{"formula": "(101̄0) 2H delafossite copper(I) gallium oxide surface", "case": "10.2 Å film", "xc": "DFT-LDA", "electron affinity [eV]": 4.49}
{"formula": "Si₆CSnGe₄", "sg": "Cm, no. 8", "xc": "SevenNet-0 (machine-learned potential)", "bulk modulus [GPa]": 70}
{"formula": "ferroelectric LiNbO3", "sg": "R3c", "case": "neutral Li-on-Nb antisite, 40-atom cell, from the pure elements", "xc": "DFT-LDA", "defect formation energy [eV]": 13.51}
{"formula": "CuYOTe", "sg": "P3m1, no. 156", "xc": "GGA-PBE", "energy of formation [eV/atom]": -1.55}
{"formula": "ordered Cd₀.₂₅Hg₀.₂₅Zn₀.₅S", "sg": "P3m1, no. 156", "xc": "GGA-PBEsol", "remark": "without LO-TO splitting", "top optical phonon [cm-1]": 333}
{"formula": "ordered Mg₀.₅Hg₀.₅S", "sg": "R3m, no. 160", "xc": "AM05", "volume [Å³/atom]": 24.5}
{"formula": "(101̄0) MoTiN₂ surface", "sg": "P3̄m1, no. 164", "case": "9.9 Å film", "xc": "PET-OMAD-S (machine-learned potential)", "surface energy [J/m2]": 1.81}
{"formula": "PtCdF₆", "sg": "R3̄, no. 148", "case": "Bi_Pt, 1 in 4", "xc": "DFT-LDA", "net spin moment of the cell [μB]": 0.972, "largest spin moment on one atom [μB]": 0.147}
{"formula": "ordered HfSnSe₁.₅S₂.₅", "sg": "P1, no. 1", "case": "As_S (site 1 of 5), 1 in 10", "xc": "GGA-PBE", "calculated widest gap near the Fermi level [eV]": 0.208, "calculated gap between filled and empty levels [eV]": 0.000}
{"formula": "ordered Ga₀.₅Al₀.₅B₂N₃", "sg": "Cm, no. 8", "case": "Zn_Al, 1 in 6", "xc": "r²SCAN", "lattice constant a [Å]": 10.25, "lattice constant b [Å]": 2.731, "lattice constant c [Å]": 6.719, "mean distance from the doped site to its 4 nearest neighbours [Å]": 1.876, "change in volume per atom [%]": 0.200}
{"formula": "Ti₂LaKO₆", "sg": "Pmm2, no. 25", "case": "P_O (site 4 of 4), 1 in 24", "xc": "MACE-MPA-0 (machine-learned potential)", "substitution energy [eV]": 7.01}
{"formula": "(010) Ga₅InAs₆ surface", "sg": "Cm, no. 8", "case": "6.2 Å film", "xc": "DFT-LDA", "remark": "doubtful: it includes the strain energy of another functional's geometry", "surface energy [J/m2]": 0.79}
{"formula": "(110) AlZnV₂ surface", "sg": "P4/mmm, no. 123", "case": "9.1 Å film", "xc": "GGA-PBEsol", "surface energy [J/m2]": 2.06}
{"formula": "(001) ordered Zr₀.₅Ti₀.₅O₂ surface", "sg": "P2/c, no. 13", "case": "12.7 Å film", "xc": "HSE", "calculated band gap [eV]": 3.84, "measured": "bulk Zr0.5Ti0.5O2 (alloy, Pbcn): band gap = 3.65 eV (diffuse reflectance at room temperature)"}
{"formula": "ordered Ga₀.₄Al₀.₆P₀.₆As₀.₄", "sg": "Cm, no. 8", "case": "As_Ga⁰ (next to 2 As and 2 P), 30-atom cell, from the pure elements", "xc": "GGA-PBEsol", "defect formation energy [eV]": 2.15}
{"formula": "2H-SiC", "sg": "P63mc", "case": "(10-10) surface, 8.0 Å film, hydrogen-capped", "xc": "HSE", "calculated band gap [eV]": 3.98, "measured": "bulk SiC (2H, P63mc): band gap = 3.2 eV"}
{"formula": "HfZrO4", "sg": "Pmmm", "xc": "DFT-LDA", "remark": "doubtful: it includes the strain energy of another functional's geometry", "energy of formation [eV/atom]": -3.81}
{"formula": "Pt3Al", "sg": "P4/mbm", "case": "Pd substituting for Pt (site 1 of 3), 1 in 24", "xc": "LAK", "density of states within about 0.4 eV of the Fermi level [states/eV per atom]": 0.500}
{"formula": "Co₂NbScSb₂", "sg": "R3m, no. 160", "xc": "DFT-LDA", "mean electron mass [m_e]": 1.77}
{"formula": "PAsO₄", "sg": "Pnma, no. 62", "case": "sheet, 2 layers", "xc": "r2SCAN+D3(BJ)", "remark": "doubtful", "mean electron mass [m_e]": 1.09}
{"formula": "(0001) Rh₃W surface", "sg": "P6₃/mmc, no. 194", "case": "6.6 Å film", "xc": "GGA-PBE", "density of states within about 0.2 eV of the Fermi level [states/eV per atom]": 1.427}
{"formula": "(0001) C40 chromium disilicide surface", "case": "8.4 Å film", "xc": "CHGNet 0.3.0 (machine-learned potential)", "surface energy [J/m2]": 0.54}
{"formula": "RuWO₄", "sg": "Cmmm, no. 65", "xc": "PET-MAD-S 1.6 (machine-learned potential)", "remark": "without LO-TO splitting", "top optical phonon [cm-1]": 718}
{"formula": "SnPb₃SeTe₃", "sg": "P4/mmm, no. 123", "case": "Sb_Pb (next to 1 Se and 5 Te), 1 in 12", "xc": "r2SCAN+rVV10", "remark": "doubtful", "substitution energy [eV]": 1.29}
{"formula": "zinc selenite", "sg": "Pnma, no. 62", "xc": "GGA-PBEsol", "energy of formation [eV/atom]": -1.11, "measured": "ZnSeO3 (α): formation enthalpy = -636.8 kJ/mol (single crystal, 298.15 K, solution calorimetry)"}
{"formula": "dibismuth tritelluride", "sg": "R3̄m, no. 166", "case": "sheet, 2 layers", "xc": "HSE06@PBE", "calculated smallest direct gap [eV]": 0.860, "measured": "bulk Bi2Te3 (R-3m): smallest direct gap = 0.18 eV"}
{"formula": "Bi₂Li₉Sb", "sg": "Immm, no. 71", "xc": "optB88-vdW", "calculated band gap [eV]": 0.60}
{"formula": "NiCoGe₂Si₂", "sg": "R3m, no. 160", "xc": "PET-OMat-S (machine-learned potential)", "shear modulus (Hill average) [GPa]": 36.23, "Young's modulus (Hill average) [GPa]": 99.89, "elastic constant C11 [GPa]": 184.7, "elastic constant C12 [GPa]": 111.8, "elastic constant C13 [GPa]": 114.2, "elastic constant C33 [GPa]": 186.0}
{"formula": "GaScAlBN4", "sg": "Aem2", "xc": "rev-vdW-DF2", "mean electron mass [m_e]": 1.11}
{"formula": "InGa2P2As", "sg": "Cm", "case": "(010) surface, 4.0 Å film", "xc": "vdW-DF", "ionization energy [eV]": 5.41}
{"formula": "ordered BaZr₀.₅Ti₀.₅O₃", "sg": "Fm3̄m, no. 225", "case": "F_O, 1 in 24", "xc": "r²SCAN", "remark": "doubtful", "substitution energy [eV]": -0.17}
{"formula": "(110) AlAgRhRu surface", "sg": "F4̄3m, no. 216", "case": "8.7 Å film", "xc": "r²SCAN", "density of states within about 0.2 eV of the Fermi level [states/eV per atom]": 1.338}